Experimentally, Li3PO4 (phase not stated) has a formation enthalpy of -2095.8 kJ/mol, or -2.7152 eV/atom (298.15 K). At the r2SCAN-L level, Li3PO4 (I-42m) shows an E_f of -2.48 eV/atom.
At the rVV10 level, cytosine monohydrate (C4H7N3O2) (P21/c) shows a direction-averaged hole mass mh (harmonic mean) of 4.411 m_0.
At the PBEsol+D3(BJ) level, BaBi2Al2O7 (R32) shows an effective mass of electrons of 0.85 m_0.
At the DFT-PBEsol level, Ti2W2N3 (I4/mmm) shows a volume per atom of 10.5 A^3/atom.
According to DFT-r2SCAN, MnPd2Pt9 (P4/mmm) (same cell size and shape as MnCo2Pt9) has a polycrystalline transverse sound velocity of 2.083 km s⁻¹ and a θD from the mean sound velocity of 285.6 K.
According to DFT (LDA), ZrIr2Co (P4/mmm) (biaxially strained by -1.2% in the (100) plane) (remark: doubtful: the average over energy may be far from the value at the Fermi level itself, and can even change the other way) has a density of states within about 0.2 eV of the Fermi energy of 0.954 states/eV per atom.
According to HSE06+D3, C12H12N2Te2 (P-1) (at 1.5 GPa) has a longest Te–X distance (X = first-shell neighbor) of 2.108 angstrom and a ΔV/V0 of -10.66 %.
At the DFT-HSE06 level, Cu6AlGe (P4/mmm) (same cell size and shape as Cu6InGe) shows a calculated bandgap of 0.00 eV.
According to DFT-HSE06, MgZnSeTe (Cc) has a calculated bandgap of 2.77 eV.
As measured, unstrained HfFe6Ge6 (P6/mmm) has a volume of 13.48 Å³/atom (diffraction). At the DFT-PBEsol level, HfFe6Ge6 (P6/mmm) (biaxially strained by -1.6% in the (10-10) plane) shows a volume per atom of 12.8 A^3/atom.
According to HSE06+D3(BJ), Ti2ZrSeTe5 (P3m1) has a density of states within about 0.2 eV of the Fermi energy of 0.223 states/eV per atom.
At the DFT-HSE06 level, scheelite ErAsO4 (same cell size and shape as GdAsO4) shows a magnetic moment per atom of 0.50 μB per atom.
According to DFT-PBEsol, CoIn2TiO6 (R3) (biaxially strained by +0.75% in the (0001) plane) (remark: doubtful: the gap is so narrow that the bands may be inverted) has an effective mass of electrons of 2.03 m_0.
At the DFT-PBEsol level, MnCN2 (P-6m2) (same cell size and shape as FeCN2) shows a density of states within about 0.4 eV of the Fermi energy of 0.462 states/eV per atom and a maximum spin magnetic moment on a single atom of 3.212 Bohr magnetons.
At the DFT-PBEsol level, HfZr2NbO8 (I4/mmm) shows an E_f of -3.22 eV/atom.
According to PET-OMat-S (machine-learned potential), InSnBi (I4mm) has a Hill shear modulus of 5.75 GPa, a Young's modulus E in the Hill approximation of 16.50 GPa, a stiffness matrix element C11 of 45.80 GPa, a stiffness matrix element C12 of 40.16 GPa, a stiffness matrix element C13 of 39.23 GPa and a stiffness matrix element C33 of 57.42 GPa.
At the r2SCAN+rVV10 level, C6H4S4 (P2_1/c) (at 1.5 GPa) shows a direction-averaged hole mass mh (harmonic mean) of 1.723 m_0.
According to PET-OMat-S (machine-learned potential), O3-NaCoO2 (-1% strain applied along the [1-100] axis) has a volume per atom of 9.6 A^3/atom.
At the DFT-r2SCAN level, Pt2Fe5Pd3 (P2/m) shows a density of states within about 0.2 eV of the Fermi energy of 0.626 states/eV per atom, a spin polarization near EF of -60.37 % and a maximum spin magnetic moment on a single atom of 3.244 Bohr magnetons.
According to DFT-HSE06, AgZn2GaSe4 (I-42m) has a calculated bandgap of 1.84 eV.
As measured, MnTe (NiAs type, P63/mmc) has a band gap of 1.3 eV. According to DFT-HSE06, MnTe (P4_2/mnm) (remark: not the ground state) has a calculated bandgap of 1.91 eV.
According to PBEsol+SOC, ZrNiGe (P4/nmm) has a calculated bandgap of 0.00 eV.
According to DFT-r2SCAN, Sc2GeTe4 (Fd-3m) has an E_f of -0.98 eV/atom.
According to DFT-PBEsol, ZrMnGe (I4/mmm) (+0.75% strain applied along the [001] axis) has a volume per atom of 15.9 A^3/atom.